Formula  Space group  System  Method  Remark  Result  measured
MnBi (manganese bismuth)  P63/mmc, #194  ↑↓↑↓ spin stacking of (0001) planes  PBE  -  cell parameter a 4.327 Å; lattice parameter c 5.746 Å; crystal density 9.408 g/cm³; average nearest-neighbor distance 2.877 Å  MnBi (NiAs type, P63/mmc): a = 4.28, c = 6.11 Å, density 9040 kg/m³
Ni4AgCuSn2  R-3m, #166  -  PET-OMat-S (machine-learned potential)  -  C11 224.5 GPa; C12 114.2 GPa; C13 88.89 GPa; C33 230.6 GPa; C44 24.90 GPa  -
rock-salt InN  Fm-3m  +0.8% biaxial strain in the (001) plane  MACE-MPA-0 (machine-learned potential)  -  strain energy Es 1.436 meV atom⁻¹; average of the two in-plane principal stresses (tension taken as positive) 2.178 GPa  -
normal spinel magnesium gallate  -  (001) biaxial strain, ε = -3%  SevenNet-0 (machine-learned potential)  -  volume 10.6 Å³ per atom  -
HfZrO4 (HZO)  P21, #4  (001) biaxial strain, ε = +2.4%  PET-OMAD-S (machine-learned potential)  -  strain energy Es 16.89 meV atom⁻¹; average of the two in-plane principal stresses (tension taken as positive) 10.16 GPa  -
PtNi3Ge2Si2  Pm  -  PET-OMat-S (machine-learned potential)  -  volume 13.7 Å³ per atom  -
Cs2Li2SiO4  P-1, #2  (100) biaxial strain, ε = -1.2%  PBE  -  computed minimum direct energy gap 4.050 eV  -
Mo2RuCuAl8  Pmm2, #25  (001)-plane biaxial strain: +2%, cell clamped out of plane  PBE  -  density of states within about 0.4 eV of the Fermi energy 0.484 states/eV per atom  -
PtVSi  P63/mmc, #194  -  PBEsol  -  density of states within about 0.2 eV of the Fermi energy 0.948 states/eV per atom; degree of spin polarisation around EF 8.22 %; highest spin magnetic moment among all atomic sites 0.351 μB  -
TiRuV4W2O20  Pm, #6  +2.4% axial strain along [001] at fixed cross-section  r²SCAN  -  computed Eg 0.15 eV  -
Cu2InGaO4  P-3m1, #164  +2% axial strain along [0001] at fixed cross-section  PBE  doubtful: the gap is so narrow that the bands may be inverted  electron band mass 0.43 mₑ  -
SrYCoO4  Cmcm  Amm2 order with 78% unlike pairs  r²SCAN  -  computed Eg 0.42 eV  -
Cd2InVO6  C2/m, #12  +2% uniaxial deformation along [001]  PBEsol  -  strain energy Es 3.277 meV atom⁻¹; axial stress under uniaxial loading (tensile positive) 4.619 GPa  -
LaSc2BiO6  R32, #155  -  PBE  -  volume 13.5 Å³ per atom  -
BiVSe4  P21/m  started as P21/m  PET-OMat-S (machine-learned potential)  -  ΔHf -0.36 eV/atom  -
VSeO4  P21/c, #14  ↑↓↑↓ spin stacking of (010) planes  PBE  -  computed minimum direct energy gap 0.837 eV  -
Pb4HgSnS6  P-3m1  -  PBE  -  harmonic average of the effective mass of holes over crystal directions 0.301 mₑ  -
fcc copper  -  -  MACE-MPA-0 (machine-learned potential)  -  bulk modulus B0 131 GPa  bulk modulus 137 GPa (300 K)
SrSnSe2  R-3m, #166  -  r2SCAN+rVV10  doubtful: it includes the strain energy of another functional's geometry  ΔHf -1.35 eV/atom  -
Zr2Ni  I4/mcm, #140  -  PBEsol  -  ΔHf -0.35 eV/atom  formation enthalpy -93.5 kJ/mol (by direct synthesis calorimetry)
WSSe  -  freestanding sheet, +1% in-plane biaxial strain  PBEsol  -  strain energy Es 3.087 meV atom⁻¹; avg. in-plane σ2D (tension > 0) 1.628 N/m  -
Nb5MoN6  P-6m2, #187  (0001) biaxial strain, ε = -1.6%  PBEsol  -  volume 10.3 Å³ per atom  -
WMo2  Fmmm  -2% uniaxial strain along [010]  MACE-MPA-0 (machine-learned potential)  -  strain energy Es 6.541 meV atom⁻¹; axial stress under uniaxial loading (tensile positive) -6.680 GPa  -
YSc2In2N5  R-3m, #166  -  PBEsol  -  harmonic average of the effective mass of holes over crystal directions 0.414 mₑ  -